With HSE06 hybrid DFT, we obtain for trigonal ordered Cs1.5Rb0.5KSb (space group #156) a calculated widest gap near the Fermi level of 0.767 eV and a calculated gap between filled and empty levels of 0.767 eV.

Calculations on Na replacing Sc in B1 scandium mononitride (1/16 substitution) with vdW-DF3-opt2 yield a calculated widest gap near the Fermi level of 0.289 eV and a calculated gap between filled and empty levels of 0.000 eV. As measured, undoped ScN (Fm-3m) has a band gap of 0.9 eV.

Calculations on B substituting for C (B(C)) (site 1 of 2) in triclinic K3ReC4N4O2 (space group #2) (site fraction 1/8) with WC yield a calculated widest gap near the Fermi level of 1.998 eV and a calculated gap between filled and empty levels of 0.208 eV.

Calculations on a neutral S-on-Se antisite (site 2 of 3) in Cd5SSe3Te (space group Cm) (30-atom cell) with r2SCAN+rVV10 yield a calculated widest gap near the Fermi level of 0.330 eV and a calculated gap between filled and empty levels of 0.330 eV.

With r2SCAN+rVV10, we obtain for a neutral I vacancy (site 1 of 6) in InAlI4 (space group P21/m) (24-atom cell) a calculated widest gap near the Fermi level of 1.030 eV and a calculated gap between filled and empty levels of 1.030 eV.

Calculations on a neutral N-site vacancy (V(N)) (site 2 of 4) in monoclinic ordered YSc0.75In0.25N2 (space group #10) (32-atom supercell) with r2SCAN meta-GGA yield a calculated widest gap near the Fermi level of 0.600 eV and a calculated gap between filled and empty levels of 0.000 eV.

Calculations on HgCN2 (space group P21/c) with M08-HX yield a calculated widest gap near the Fermi level of 5.431 eV and a calculated gap between filled and empty levels of 5.431 eV.

Calculations on Mn substituting for As (Mn(As)) (site 3 of 4) in monoclinic zinc diarsenide (space group #14) (site fraction 1/16) with OFR2 yield a calculated widest gap near the Fermi level of 0.353 eV and a calculated gap between filled and empty levels of 0.353 eV. In the lab, undoped ZnAs2 (P21/c) shows a band gap of 1.05 eV (a direct gap, at an unstated temperature, from exciton absorption spectra).

Calculations on a neutral Zn-on-Sn antisite defect (Zn(Sn)) (site 2 of 2) in monoclinic ordered Cd1.5Zn0.5SnO4 (space group #6) (28-atom supercell) with DFT (PBEsol) yield a calculated widest gap near the Fermi level of 0.407 eV and a calculated gap between filled and empty levels of 0.000 eV.

With HSE06 hybrid DFT, we obtain for As substituting for S (site 5 of 6) in Zn4S3Te (space group Cm) (1 in 12) (remark: doubtful: the k-mesh, or the interpolation on it, may be too coarse) a calculated widest gap near the Fermi level of 1.332 eV, a net spin moment of the cell of 0.000 μB and a largest spin moment on one atom of 0.000 μB.

Calculations on Al substituting for Sn (Al(Sn)) (site 2 of 2) in monoclinic ordered Sr0.25Ca0.75SnO3 (space group #6) (site fraction 1/8) with DD-r2SCANH yield a calculated widest gap near the Fermi level of 2.729 eV, a calculated gap between filled and empty levels of 2.556 eV, a net spin moment of the cell of 1 μB and a largest spin moment on one atom of 0.528 μB.

With DFT (PBEsol), we obtain for a sheet of TeSe2 a calculated widest gap near the Fermi level of 0.462 eV and a calculated gap between filled and empty levels of 0.462 eV.

Calculations on a neutral Ag interstitial in NaAgC2 (space group P4/mmm) (32-atom cell) with RS-DDH yield a calculated widest gap near the Fermi level of 1.192 eV and a calculated gap between filled and empty levels of 0.000 eV.

With r2SCAN meta-GGA, we obtain for a neutral As-on-Sb antisite defect (As(Sb)) (3-fold site) in a sheet of Sb3AsS6 (40-atom supercell) a calculated widest gap near the Fermi level of 1.189 eV and a calculated gap between filled and empty levels of 1.189 eV.

With HSE12, we obtain for P substituting for Se (P(Se)) (site 2 of 4) in orthorhombic ordered In0.25Ga0.75Se (space group #25) (site fraction 1/16) a calculated widest gap near the Fermi level of 1.130 eV, a calculated gap between filled and empty levels of 0.051 eV and a largest spin moment on one atom of 0.235 μB.

Calculations on O substituting for Cl (O(Cl)) in monoclinic K4HClBr2 (space group #10) (site fraction 1/4) with HSE06 hybrid DFT yield a calculated widest gap near the Fermi level of 2.488 eV, a calculated gap between filled and empty levels of 2.316 eV and a net spin moment of the cell of 1 μB.